DFT results

With TASK, we obtain for bismuth disulfide (BiS$_{2}$) (space group P-1) a calculated E$_{gap}$ of 1.88 eV. Measurements on BiS2 (C2/m) find an optical gap of 1.1 eV (at an unstated temperature, by UV-Vis-NIR spectroscopy).
Calculations on SnPtS$_{2}$Te$_{2}$ (space group P2/m) with HSE06+D3(BJ) yield a calculated E$_{gap}$ of 0.19 eV.
Calculations on Li$_{2}$AgBiBr$_{6}$ (space group R3) with DFT (r2SCAN) yield a calculated E$_{gap}$ of 2.99 eV.
With hybrid DFT (HSE06), we obtain for CaPN (space group P2$_{1}$/m) a calculated E$_{gap}$ of 0.00 eV.
With DFT-PBEsol, we obtain for Cs$_{2}$SrF$_{4}$ (space group I4/mmm) a calculated E$_{gap}$ of 5.75 eV.
With hybrid DFT (HSE06), we obtain for cadmium indium sulfide (CdIn$_{2}$S$_{4}$) (space group I4/m) a calculated E$_{gap}$ of 2.43 eV. When CdIn2S4 (thiospinel, Fd-3m) is measured, the band gap is 2.3 eV (powder, UV-vis/NIR diffuse reflectance).
Calculations on HfTiMoZn (space group F-43m) with r2SCAN+rVV10 yield a calculated E$_{gap}$ of 0.00 eV.
Calculations on potassium niobate (KNbO$_{3}$) (space group R-3) with TM yield a calculated E$_{gap}$ of 4.16 eV.
Calculations on Sc3BiSeTe5 (space group Cm) (+2% biaxial strain in the (100) plane) with hybrid DFT (HSE06) yield a calculated E$_{gap}$ of 1.30 eV.
Calculations on Mg$_{4}$SnSe$_{2}$Te$_{3}$ (space group R3m) (under biaxial strain of -1% in the (0001) plane) with DFT (LDA) yield a calculated E$_{gap}$ of 0.00 eV.
Calculations on RaAlInTe$_{4}$ (space group I222) (-2.4% strain applied along the [100] axis) with hybrid DFT (HSE06) yield a calculated E$_{gap}$ of 1.79 eV.
Calculations on NbBSe (space group R-3m) with r2SCAN+D3(BJ) yield a calculated E$_{gap}$ of 0.00 eV.
With optB86b-vdW, we obtain for CaY$_{2}$Ag$_{2}$Au (space group I4mm) a calculated E$_{gap}$ of 0.00 eV.
Calculations on CsPbTlCl$_{6}$ (space group P312) (under biaxial strain of -1% in the (11-20) plane) with hybrid DFT (HSE06) yield a calculated E$_{gap}$ of 2.99 eV.
With hybrid DFT (HSE06), we obtain for Ni$_{4}$HgSb (space group C2/m) a calculated E$_{gap}$ of 0.00 eV.
With SCAN, we obtain for MnCoNiCd (space group F-43m) a calculated E$_{gap}$ of 0.00 eV.
With DFT-PBEsol, we obtain for Zn$_{2}$SnTe$_{2}$Se$_{2}$ (space group P2) (at 4 GPa) a calculated E$_{gap}$ of 0.00 eV.
With HSEsol, we obtain for Y2PdAg (space group Fm-3m) a calculated E$_{gap}$ of 0.00 eV.
Calculations on PbO (space group Pnma) (-1% biaxial strain in the (100) plane) with r2SCANh yield a calculated E$_{gap}$ of 2.64 eV. Measurements on unstrained PbO (phase not stated) find a band gap of 1.9 eV (298 K).
Calculations on Rb$_{5}$AuI$_{4}$ (space group I4/mmm) (in the unit cell of Cs$_{5}$AuI$_{4}$) with hybrid DFT (HSE06) yield a calculated E$_{gap}$ of 3.46 eV.
Calculations on Mo3Rh (space group P63/mmc) with hybrid DFT (HSE06) yield a calculated E$_{gap}$ of 0.00 eV.
Calculations on Ba2Mg2SeS3 (space group Pmm2) (+2% uniaxial strain along [001]) with hybrid DFT (HSE06) yield a calculated E$_{gap}$ of 3.01 eV.
With DD-RSH-CAM, we obtain for MgGeAs$_{2}$O$_{8}$ (space group C2/m) a calculated E$_{gap}$ of 6.23 eV.
Calculations on CrCo$_{5}$ (space group P4/mmm) with DFT-PBEsol yield a calculated E$_{gap}$ of 0.00 eV.